The (11-20) facet of CSeZr2 (R-3m) (5.2 Å film) was studied in DFT (PBE) (remark: doubtful: it includes the strain energy of another functional's geometry), where its surface energy equals 1.75 J/m^2.

C_N (site 1 of 3) in Hf3N4Zr (Pmmm) (25% C) was studied in DFT-LDA, where its density of states within about 0.4 eV of the Fermi energy equals 0.280 states/eV per atom.

An isolated sheet of Br4CdHg (C2/m) (1 layer) was studied in HSE06@PBE, where its IP equals 7.78 eV.

Within RPBE, the (100) surface of In2SeS (Pmn21) (6.0 Å film) is found to have an E_vac − E_CBM of 4.54 eV.

Within DFT (PBE), the (001) facet of O2Ti (Pnma) (9.1 Å film) is found to have an average nearest-neighbor distance of 1.861 Å, a film thickness t from the outermost nuclear positions of 7.747 Å and a smallest interatomic separation of 1.807 Å.

O_N (site 2 of 4) in MoN2Ti (P3m1) (25% O) was studied in DFT-LDA (remark: doubtful: the average over energy may be far from the value at the Fermi level itself, and can even change the other way), where its density of states within about 0.4 eV of the Fermi energy equals 0.516 states/eV per atom.

Within r2SCAN meta-GGA, an isolated sheet of MnP2SSe5Sn is found to have a max. atomic spin moment ms of 4.267 Bohr magnetons.

Within DFT (PBE), the (100) facet of Ag4S4Ti (I-42m) (11.8 Å film) is found to have an E_vac − E_CBM of 4.79 eV.

monoclinic O2Zr (P21/c) was studied in DFT-LDA, where its calculated electronic band gap equals 3.53 eV. As measured, it has a band gap of 5.5 eV.

The (10-10) facet of CdPb2S2Se (P-3m1) (14.2 Å film) was studied in PW91, where its E_vac − E_CBM equals 4.02 eV.

Within DFT-LDA, the (100) surface of Hf3WO8 (Cmmm) (6.8 Å film) (remark: doubtful: it includes the strain energy of another functional's geometry) is found to have a surface energy of 1.23 J/m^2.

Within HSE06 hybrid DFT, HKS (P21/m) is found to have a calculated electronic band gap of 4.56 eV.

Within PBE+D3(BJ), neutral Ga_Se (site 2 of 3) in Ga4Se3Te (P3m1) (32-atom cell) is found to have a mean outward displacement of first-shell atoms from the defect site of -0.082 Å and a maximum displacement of a host atom from its unrelaxed position of 0.164 Å.

Within vdW-DF, Au_Co (site 2 of 2) in Co3NiSi8 (Cmmm) (1 in 6) is found to have a density of states within about 0.4 eV of the Fermi energy of 0.206 states/eV per atom.

Within PW91, InN3ScY (Imm2) (remark: doubtful: it includes the strain energy of another functional's geometry) is found to have a formation energy of -1.32 eV/atom.

Within BLYP, N_O (site 1 of 4) in Ba3O9Sn2Zr (P4/mmm) (1 in 18) is found to have a calculated maximum gap around the Fermi energy of 0.205 eV and a calculated E_gap (HOMO-LUMO) of 0.000 eV.